Compound; Space group; Method; Volume [Å^3/atom]; measured
rhombohedral AlNi7Zn7LiO16; R3m, #160; r2SCAN+U; 9; -
Mn2Si; P63/mmc; DFT-r2SCAN; 13; -
trigonal ZnAuLaBaSi2; P3m1, #156; DFT-r2SCAN; 25; -
trigonal AgCo2Te; P-3m1, #164; DFT-r2SCAN; 20; -
Rb3In4I7; R3; DFT-HSE06; 47; -
monoclinic CuSi2P3; Cc, #9; DFT-HSE06; 18; -
rhombohedral bismuth orthoborate; R-3, #148; DFT-r2SCAN; 19; BiBO3 (P21/c): volume 13.07 Å³/atom (diffraction)
rhombohedral Mo13N24; R-3m, #166; r2SCAN+rVV10; 9; -
copper molybdate-III; P-1, #2; r2SCAN+U+rVV10; 11; volume 11.13 Å³/atom (diffraction)
trigonal Ta4Mn5O15; P3c1, #158; DFT-HSE06; 11; -
ThNiGe2; Cmcm; DFT-r2SCAN; 19; -
trigonal Zr8Hg4N7; P-3m1, #164; DFT-r2SCAN; 15; -